wurtzite AlN (P63mc) | DFT (r2SCAN) | calculated E_g^dir 4.739 eV; vs expt.: band gap = 6.2 eV (2H, 300 K)
LaLuAl₂O₆ (Imm2), -1.5% equibiaxial strain in (100), other strain components zero | DFT-PBEsol | calculated E_g^dir 4.345 eV
monoclinic HfO2 (P21/c) | HSEsol | calculated E_g^dir 5.613 eV; vs expt.: smallest direct gap = 5.61 eV (monoclinic, powder, 300 K, diffuse reflectance)
BiSbSe3 (R3m) | DFT-PBEsol (remark: doubtful: the gap is so narrow that the bands may be crossed or inverted) | calculated E_g^dir 0.179 eV
HfTi₃O₈ (Cmmm), uniaxially strained by +1.5% along [010] | GW (G0W0 from PBE) | calculated E_g^dir 3.590 eV
Ga₃P₂As (P3m1), uniaxially strained by +1.5% along [0001] | HSE06@PBE | calculated E_g^dir 2.189 eV
TiO2 (P3221) | PBE0 | calculated E_g^dir 5.900 eV; vs expt.: TiO2 (anatase, I41/amd): smallest direct gap = 3.98 eV (experiment quoted from earlier work)
Sc₂InN₃ (P-3m1), uniaxially strained by +1% along [0001] | GW (G0W0 from PBE) | calculated E_g^dir 3.158 eV
Ga5AlAs6 (P3m1), +1.6% uniaxial strain along [1-100] | HSE06@PBE | calculated E_g^dir 0.840 eV
Na₂Te (Fm-3m) | hybrid DFT (HSE06) | calculated E_g^dir 3.050 eV
SnGeSe₄, 2D slab, under an in-plane biaxial strain of +2.4% | DFT-PBE | calculated E_g^dir 0.525 eV
TiSiC2 (P3m1) | r2SCAN0 | calculated E_g^dir 3.197 eV
ScBN₂ (R3m) | HSE03 | calculated E_g^dir 3.656 eV
CdZnSeTe (R3m), -2.4% biaxial strain in the (10-10) plane | DFT-PBE | calculated E_g^dir 0.629 eV
La₃Au₃As₄ (I-43d) | DFT (r2SCAN) | calculated E_g^dir 0.794 eV
GeSi₉ (Cm), uniaxially strained by -1% along [010] | HSE06@PBE | calculated E_g^dir 1.484 eV
HgSiNP (P3m1), uniaxial [11-20] strain of +1.5%, laterally clamped | HSE06+D3(BJ) | calculated E_g^dir 0.878 eV
gamma-HMnO2 (P21/c), +1.5% shear strain between [100] and [010] | DFT-PBE (remark: doubtful: the k-points may have missed a band edge, or a crossing of bands) | calculated E_g^dir 1.100 eV
Al6P4SbAs (Pm) | LAK | calculated E_g^dir 1.222 eV
ZrHfSe₄ (P-4m2) | PW91 | calculated E_g^dir 0.337 eV
SbB₂N₃ (C2/m) | DFT (LDA) | calculated E_g^dir 0.661 eV
In₂O₃ (C2/m) | GLLB-SC | calculated E_g^dir 2.823 eV; vs expt.: In2O3 (Ia-3): band gap = 2.61 eV
C (Ia-3), -1.2% biaxial strain in the (110) plane | DFT-PBEsol | calculated E_g^dir 2.168 eV; vs expt.: unstrained C (Fd-3m): smallest direct gap = 7.3 eV (ultraviolet reflectance with Kramers-Kronig analysis)
W₄S₅Te₃ (Pm), at p = 3 GPa | HSE06@PBE (remark: doubtful: the step to a band edge, which was taken from another method's bands, may not hold here) | calculated E_g^dir 1.081 eV